| Formula | Space group | Case | Functional | Remark | Result | experiment |
|---|---|---|---|---|---|---|
| In2GaP3 | P3m1 | +2% biaxial strain in the (0001) plane | GW (G₀W₀@PBE) | doubtful: a single step from semilocal orbitals may not be sound here | calculated bandgap energy 0.69 eV | - |
| GaCsOSe | Pmm2 | - | MACE-MPA-0 (machine-learned potential) | - | E_form -1.15 eV atom⁻¹ | - |
| WC-type tantalum(III) nitride | - | -1.5% isotropic strain within the (0001) plane | PET-MAD-S 1.6 (machine-learned potential) | - | strain energy 10.58 meV atom⁻¹; average in-plane stress (tensile positive) -10.81 GPa | - |
| MoW2S6 | Cm | biaxially strained by +2.4% in the (001) plane, cell otherwise fixed | GFN1-xTB (tight binding) | - | calculated bandgap energy 1.37 eV | - |
| HfSe2 | - | sheet | r2SCAN | - | IP 5.77 eV | - |
| Co2FeCrN4 | Cm | -1% isotropic strain within the (001) plane | r2SCAN | - | maximum distance from N to its first-shell neighbors 1.876 Å; out-of-plane strain normal to (001) 1.348 % | - |
| WSSe | - | sheet, +1.5% biaxial strain in its plane | PBEsol | doubtful | EA 3.55 eV | - |
| Co3Fe5 | C2/m | -1.2% isotropic strain within the (001) plane | MACE-MPA-0 (machine-learned potential) | - | strain energy 3.788 meV atom⁻¹; average in-plane stress (tensile positive) -4.373 GPa | - |
| niobium(IV) sulfide | P-3m1 | - | PBE+D3(BJ) | - | B0 53 GPa | NbS2 (phase not stated): bulk modulus = 57 GPa |
| diantimony tritelluride | C2/m | - | rev-vdW-DF2 | - | calculated bandgap energy 0.00 eV | Sb2Te3 (phase not stated): band gap = 0.3 eV (thermal gap, slowly crystallized samples; zero gap also reported) |
| PtNi4Ge3 | Pm | - | PBEsol | - | D(E) averaged from about 0.2 eV below to about 0.2 eV above EF 0.498 states/eV per atom | - |
| indium mononitride | - | - | PET-OMat-S+D3(BJ) (machine-learned potential) | - | volume per atom 15.7 Å^3/atom | volume = 15.39 Å³/atom (diffraction) |